First-principles data

When the Zr_Ca defect in ilmenite-type calcium tin oxide (site fraction 1/8) is calculated with HSE06, the calculated widest gap near the Fermi level is 2.682 eV and the calculated gap between filled and empty levels is 2.257 eV. In experiments on undoped CaSnO3 (R-3), the band gap is 4.4 eV (powder, optical absorption).
When the CdCu2SiSe3Te (0 1 0) surface (#8) (12.3-Å-thick slab) is calculated with rev-vdW-DF2 (remark: doubtful: it includes the strain energy of another functional's geometry), the surface energy is 0.56 J/m2.
When the neutral Fe_Sn defect in Sn2Ga3FeSc3 (#189) (vs. pure elements, 27 atoms/cell) is calculated with PET-OMat-S (machine-learned potential), the defect formation energy is 1.43 eV.
When a (100) film of WAgCu (about 11 Å thick, with Au for the outermost Ag) is calculated with PBEsol, the density of states within about 0.2 eV of the Fermi level is 0.618 states/eV per atom.
When Hg3Cd5Se2Te6 (#25) is calculated with r²SCAN, the lattice constant a is 4.583 Å, the lattice constant b is 18.37 Å and the lattice constant c is 6.414 Å.
When Mg3Y3CuSi2 (P-62m) is calculated with HSE06 (remark: doubtful: it includes the strain energy of another functional's geometry), the energy of formation is -0.59 eV/atom.
We ran PBEsol0 on the Ir_Nb defect (6-fold site) in Nb4Ba5O15 (#164) (site fraction 1/4) (remark: doubtful: the run may have ended in a false, metastable or unconverged electronic or spin state) and found that its calculated widest gap near the Fermi level is 2.301 eV, its calculated gap between filled and empty levels is 0.000 eV and its largest spin moment on one atom is 0.970 μB. Measurements on Nb4Ba5O15 (P-3m1) find an optical gap of 3.91 eV (at an unstated temperature, from the onset of diffuse reflectance, on a powder).
We ran HISS on a (100)-oriented slab of In2Sr2O5 (ca. 14 Å thick, in the ordered crystal's own setting) and found that its electron affinity is 1.76 eV.
We ran r²SCAN+rVV10 on B substituting for Ge in GeAs2Te4 (R-3m) (1 in 4) and found that its substitution energy is 2.22 eV.
We ran r²SCAN+D3(BJ) on Pd3Nb6S16Br2 (P1) (far pair) (remark: doubtful: the reference from which the result counts may be unsound) and found that its interaction energy of the pair (negative for attraction) is -0.224 eV.
We ran LDA (VWN) on manganese disilicide (#139) and found that its net moment is 0.29 μB/atom.
We ran rVV10 on Nb2PbLi5O8 (#3) (middle pair) (remark: doubtful: it includes the strain energy of another functional's geometry) and found that its interaction energy of the pair (negative for attraction) is -0.394 eV.
We ran HISS on the (11-20) surface of Na2Ta2SeS3 (P3m1) (5.1 Å film) (remark: doubtful: the run may have ended in a false, metastable or unconverged electronic or spin state) and found that its ionization energy is 3.67 eV.
We ran HSE06 on Sc2SbS (#160) (remark: doubtful: it includes the strain energy of another functional's geometry) and found that its energy of formation is -1.48 eV/atom.
When SrBa3SeTe3 (#38) is calculated with PBEsol, the hole mass (harmonic mean over directions) is 0.396 m_e, the shear modulus (Hill average) is 19.64 GPa, the Young's modulus (Hill average) is 49.54 GPa, the energy of mixing from Ba4SeTe3 and Sr4SeTe3 in the Cmmm structure is 11.76 meV/atom, the Poisson's ratio (Hill average) is 0.261 and the longitudinal speed of sound in a polycrystal is 3.438 km/s.
When a (10-10)-oriented slab of InAg2Ca (thickness ≈ 8 Å, indices referred to the ordered cell, Zn substituted for the outermost Ag) is calculated with HSE06, the work function is 3.32 eV.